When a substitutional bismuth impurity at the molybdenum site (next to 6 Se) in ordered MoS0.5Se1.5 (P3m1) (1/8 substitution) is calculated with PBE+D3(BJ), the lattice constant a is 3.302 Å, the lattice constant c is 12.67 Å, the mean distance from the doped site to its 6 nearest neighbours is 2.800 Å and the change in volume per atom is 4.495 %. We ran GGA-PBEsol on the (110) surface of chalcopyrite CuInSe2 (I-42d) (10.2 Å film) and found that its surface energy is 0.4 J/m2. When a (001) slab of manganese monophosphide (MnP) (Pnma) (5.8 Å thick film) is calculated with r²SCAN (remark: doubtful: it includes the strain energy of another functional's geometry), the surface energy is 1.7 J/m2. When a (001) slab of CuAuSn intermetallic (I4/mmm) (13.0 Å thick film) is calculated with GGA-PBE, the density of states within about 0.2 eV of the Fermi level is 0.339 states/eV per atom. When a substitutional iodine impurity at the tellurium site (6-fold site) in a sheet of tin bismuth telluride SnBi2Te4 (6.25% I doping) is calculated with WC (remark: doubtful), the work function is 4.0 eV. In experiments on FeAsS (P21/c), a = 5.761, b = 5.684, c = 5.767 Å (single crystal, 298 K, single-crystal X-ray diffraction, on the paper's own axes) and the density is 6.1 g/cm³ (arsenopyrite). When arsenopyrite (iron sulfarsenide) is calculated with DFT-LDA, the lattice constant a is 5.621 Å, the lattice constant b is 5.550 Å, the lattice constant c is 5.644 Å, the density is 6.635 g/cm³, the mean distance to the nearest neighbour is 2.208 Å and the β of the conventional cell is 112.2 °. Experimentally, BaF2 (fluorite, Fm-3m) has a smallest direct gap of 11.0 eV (single crystal, Γ15-Γ1 interband transition, above exciton peak, reflection spectra). We ran revPBE on orthorhombic BaF2 (Pnma) and found that its computed smallest direct gap is 7.169 eV. When a substitutional nitrogen impurity at the carbon site (next to 4 Nb and 2 Ta) in ordered Ta0.5Nb0.5C (P4/mmm) (1/16 substitution) is calculated with TPSS, the density of states within about 0.4 eV of the Fermi level is 0.322 states/eV per atom. When a neutral Mn vacancy in VMn (Pm-3m) (32-atom cell, Mn-rich) is calculated with DFT-LDA, the formation energy is 2.6 eV. When a neutral Mn interstitial in Na2Mn2CS (P4mm) (24-atom cell, from the pure elements) is calculated with GGA-PBE (remark: doubtful: it includes the strain energy of another functional's geometry), the formation energy is 0.5 eV. When a neutral missing oxygen atom (site 3 of 3) in ordered Sn0.75Ge0.25O2 (Cmmm) (24-atom supercell) is calculated with HSE06@PBE, the computed widest gap near the Fermi level is 1.907 eV and the computed gap between filled and empty levels is 1.907 eV. We ran PBE+D3 on a two-dimensional crystal of BiSbSeTe2 (P21/m) (2-layer-thick film) and found that its mean electron effective mass is 0.09 m_e. We ran GGA-PBEsol on a (11-20) slab of GaAlNAs (P3m1) (7.2 Å thick film) (remark: doubtful: it includes the strain energy of another functional's geometry) and found that its surface energy is 0.3 J/m2. When a (11-20) slab of B2NP (R3m) (7.3 Å thick film) is calculated with GGA-PBE, the surface energy is 0.5 J/m2. Measurements on bulk SiC (4H, P63mc) find a band gap of 3.23 eV (indirect). When a (10-10) slab of 4H-carborundum (d_slab = 5.3 Å, hydrogen termination) is calculated with HSE06@PBE, the computed band gap is 4.2 eV. We ran HSE on a (100) slab of ordered Ge0.5Si0.5O2 (P-421m) (8.7 Å thick film) and found that its computed band gap is 4.7 eV. When TiC2O6 (C222) is calculated with GGA-PBEsol, the hole mass (harmonic mean over directions) is 1.994 m_e and the highest zone-centre vibration of the computed cell is 1228 cm⁻¹. Measurements on HfC (Fm-3m) find a work function of 3.4 eV. When a (110) slab of rock-salt hafnium monocarbide (Fm-3m) (4.9 Å thick film) is calculated with GGA-PBEsol, the work function is 3.7 eV. When a substitutional antimony impurity at the sulfur site (site 1 of 2) in a sheet of ordered GeS0.5Se0.5 (12.5% Sb doping) is calculated with DFT-LDA, the work function is 4.6 eV. We ran r²SCAN on a neutral missing calcium atom in SrCaAsI (Pmm2) (32 atoms per supercell, pure elements as reference) and found that its formation energy is 2.7 eV. We ran GGA-PBEsol on the cobalt nickel germanide CoNiGe2 (Pmc21) and found that its density of states within about 0.2 eV of the Fermi level is 0.379 states/eV per atom. When CdO (Fm-3m) is measured, the mean surface energy is 0.5 J/m² (rough surface enthalpy from heat of dissolution of powder, heat of solution calorimetry). We ran PET-OMat-S (machine-learned potential) on a (110) slab of zinc-blende cadmium(II) oxide (5.5 Å thick film) and found that its surface energy is 0.7 J/m2. When a substitutional bismuth impurity at the niobium site (site 1 of 2) in niobium tungsten molybdenum sulfide Nb2WMoS8 (Pmm2) (12.5% Bi doping) is calculated with r2SCAN+D3(BJ), the density of states within about 0.4 eV of the Fermi level is 0.355 states/eV per atom. When a (11-20) slab of ordered Cd0.25Zn0.75O (P3m1) (8.4 Å thick film) is calculated with PBE0+D3(BJ)-ATM, the ionization energy is 7.2 eV.